First-principles data

1. YScBi2O6 (R3): mBJ (remark: doubtful) conduction-band effective mass 3.27 m0
2. SnSeS, 2D form, in-plane ε_xx = ε_yy = +0.75%: PET-OMat-S (machine-learned potential) strain energy 1.066 meV atom⁻¹, mean in-plane stress (σ_xx + σ_yy)/2 (negative in compression) 0.550 N/m
3. GeSi3C3Sn (No. 156), -0.8% [11-20] uniaxial strain: PBE+D3(BJ) average volume per atom 14.0 Å^3/atom
4. Cd3Hg2Zn2Te7 (No. 160), (0001) in-plane biaxial strain of +1.5%: GGA-PBE strain along the (0001) plane normal -1.049 %
5. gallium nitride (GaN): DFT-LDA calculated minimum direct band gap 2.113 eV; vs measured: band gap 3.45 eV (298 K, direct)
6. Ga5AlAs6 (R3): DFT-LDA (remark: doubtful: it includes the strain energy of another functional's geometry) E_f -0.31 eV/atom
7. CsGeBrI2 (No. 8): GGA-PBE frequency of the lowest Γ-point optical mode (negative values denote imaginary frequencies) 11.84 cm-1
8. PtNi3Si4 (No. 36), +1.6% [010] uniaxial strain: GGA-PBEsol calculated bandgap energy 0.00 eV
9. hexagonal cadmium telluride (No. 186), (0001) in-plane biaxial strain of -0.8%: r²SCAN+rVV10 strain energy 1.200 meV atom⁻¹, mean in-plane normal stress in the tension-positive convention -0.602 GPa
10. In2Ga3P4As (No. 44), (010) in-plane biaxial strain of -1.6%: GGA-PBE longest In–X distance (X = first-shell neighbor) 2.545 angstrom, strain along the (010) plane normal 0.982 %
11. WMoO6 (No. 123), under 6 GPa: r2SCAN meta-GGA average volume per atom 13.3 Å^3/atom
12. copper tungstate (CuWO4) (No. 2), (010) in-plane biaxial strain of +1.5%: GGA-PBE magnetic moment 0.17 μB per atom
13. InAlN2 (No. 156), in the GaAlN2 lattice: GW (G0W0 from LDA) calculated bandgap energy 2.86 eV; vs measured: Al0.5In0.5N (alloy, wurtzite, P63mc): optical gap 2.56 eV (film, sputtered on sapphire, degenerate n-type 10^20-10^21 cm-3, Burstein-Moss shifted)
14. ZrSSe (No. 156): PBE+D3(BJ) E_f -1.50 eV/atom
15. Nb2Re2S5Se3 (No. 156): DFT-LDA (remark: doubtful) largest on-site spin moment 0.000 μB
16. SiC7 (P-43m): r2SCAN meta-GGA average volume per atom 6.8 Å^3/atom
17. VNb2CN2 (I4mm): MACE-MPA-0 (machine-learned potential) bulk modulus K 271 GPa
18. NbMo (No. 65), (001) in-plane biaxial strain of -2%: DFT-LDA frequency of the lowest Γ-point optical mode (negative values denote imaginary frequencies) 186.7 cm-1
19. zinc rhodium oxide (ZnRh2O4) (No. 227), (001) in-plane biaxial strain of +2%: HSE06@PBE calculated minimum direct band gap 2.602 eV; vs measured: unstrained ZnRh2O4 (normal spinel, Fd-3m): band gap 2.1 eV (approximate; ligand-field gap)
20. TaNb2 (No. 69), (001) in-plane biaxial strain of -2.4%: revPBE calculated bandgap energy 0.00 eV
21. silica (SiO2) (No. 180): GGA-PBEsol (remark: without LO-TO splitting) ω_max(Γ) 1180 cm-1; vs measured: SiO2 (P42/mnm): highest zone-centre phonon 966.2 cm⁻¹ (Raman)
22. zirconium titanate (ZrTiO4) (No. 119), (001) in-plane biaxial strain of -3%: GGA-PBEsol calculated minimum direct band gap 2.798 eV; vs measured: unstrained ZrTiO4 (alloy, Pbcn): band gap 3.65 eV (diffuse reflectance at room temperature)
23. HfNb3Mo2C3 (P3m1): GGA-PBE DOS within ~0.2 eV of E_F 0.507 states/eV per atom
24. La4SbAs3 (No. 221): GGA-PBE (remark: doubtful: the k-mesh, or the interpolation on it, may be too coarse) frequency of the lowest Γ-point optical mode (negative values denote imaginary frequencies) 54.89 cm-1
25. GeSi3O8 (No. 12), (100) in-plane biaxial strain of +0.5%: GGA-PBE calculated minimum direct band gap 3.450 eV
26. Ge2Ga2S5 (No. 164): GGA-PBE DOS within ~0.2 eV of E_F 0.094 states/eV per atom
27. molybdenum disulfide (MoS2), 2D form: PET-MAD-S 1.6 (machine-learned potential) mean 2D Young's modulus 126.7 N/m
28. Sc5GaN6 (No. 12): r²SCAN+rVV10 (remark: doubtful: it includes the strain energy of another functional's geometry) E_f -1.93 eV/atom
29. anatase hafnium oxide (No. 141): B3LYP calculated minimum direct band gap 6.579 eV; vs measured: HfO2 (monoclinic, P21/c): smallest direct gap 5.61 eV (powder, 300 K, diffuse reflectance)
30. KCdSb (P4/nmm), +1.5% uniaxial strain along [110]: SevenNet-0+D3(BJ) (machine-learned potential) strain energy 0.399 meV atom⁻¹, stress along the uniaxial loading direction (positive for tension) 0.271 GPa
31. HfTiSe2Te2, sheet, on the lattice of HfZrSe2Te2: GGA-PBE WF 5.09 eV
32. InAl2P3 (No. 44): GGA-PBE G_VRH 41.18 GPa, VRH Young's modulus 104.4 GPa